Calculated properties

- rhombohedral HfTi3CN3 (R3m): r2SCAN crystal density 7.64 g cm⁻³, energy relative to competing phases 56 meV atom⁻¹, atomisation energy per atom 6.99 eV per atom, N(E_F) 0.35 per eV per atom
- cinnabar (HgS) (P3221), Li on Hg's site: the study of a defect (r2SCAN+rVV10, against HSE06's band edges) defect formation energy at mid-gap under the most favorable growth conditions 0.46 eV
- SmZn2Ga2 (I4/mmm), (001) surface: the study of adsorption in BEEF-vdW (on RPBE's structures) BEEF-vdW ensemble uncertainty in the C adsorption energy 0.28 eV
- perovskite NdVO3: r2SCAN (remark: 4f moments left out) total magnetic moment per atom 0.00 Bohr magnetons per atom
- anti-CdCl2-type cesium monoxide (R-3m), interstitial H: the study of a defect in DD-RSH-CAM (with r2SCAN+rVV10's lattice and size correction) defect acceptor ionization energy E_A − E_V from DD-RSH-CAM 3.22 eV, min(E_T − E_V, E_C − E_T) for the deepest defect level in DD-RSH-CAM 0.17 eV, H_i donor transition level below the CBM, calculated with DD-RSH-CAM 0.17 eV, ΔE_form(H_i, q = +1, E_F = E_VBM) from DD-RSH-CAM with a H2(g) reservoir -2.82 eV
- ZnGeTeO6 (P312), neutral O vacancy, O-rich: r2SCAN E_form 2.86 eV
- tetragonal intermetallic Ti4NiAg (P4/mmm): r2SCAN+rVV10 (remark: the magnetic order is undecided) largest site-resolved magnetic moment 0.27 μ_B, spontaneous magnetization 0.00 T, abs(P(E_F)) 0.00 %, energy gain of the FM state over the most stable alternative spin configuration -2 meV per magnetic atom
- Ti8ON7 (Fm-3m): r2SCAN crystal density 5.41 g cm⁻³, energy relative to competing phases 2 meV atom⁻¹, atomisation energy per atom 6.66 eV per atom, N(E_F) 0.39 per eV per atom
- MgInCrSe4 (Imma): r2SCAN volume 24.0 Å3/atom
- monoclinic lanthanum aluminum oxide La4Al2O9 (P21/c): HSE06 calculated E_g (direct) 5.76 eV
- rhombohedral lutetium bismuth oxide LuBiO3 (R3c): r2SCAN crystal density 9.41 g cm⁻³, energy relative to competing phases 42 meV atom⁻¹, atomisation energy per atom 5.56 eV per atom
- trigonal scandium chromium fluoride Sc2CrF9 (P-3m1): r2SCAN elongation of the Wulff shape 1.05, flatness of the equilibrium crystal shape 1, area fraction of the dominant facet family in the Wulff shape 62 %, mean surface energy of the equilibrium morphology 0.801 J m⁻², formation energy at a particle size of 5 nm -3.767 eV per atom, Wadell sphericity of the Wulff polyhedron 0.91
- triclinic Hg7Cd8PtSe8S8 (P1): r2SCAN+rVV10 largest site-resolved magnetic moment 0.68 μ_B, spontaneous magnetization 0.00 T, energy gain of the FM state over the most stable alternative spin configuration -15 meV per magnetic atom
- rhombohedral RbHf2Sb3O12 (R-3c): r2SCAN crystal density 5.00 g cm⁻³, energy relative to competing phases 172 meV atom⁻¹, atomisation energy per atom 5.24 eV per atom
- Ag16Sn7MoSe16S8 (Pm): r2SCAN+rVV10 shear modulus of elasticity 11 GPa, Young's modulus 29 GPa
- hexagonal CsHg(NO3)Cl2 (P63/mmc): HSE06 calculated band-gap energy 5.01 eV [lab value: band gap 3.1 eV]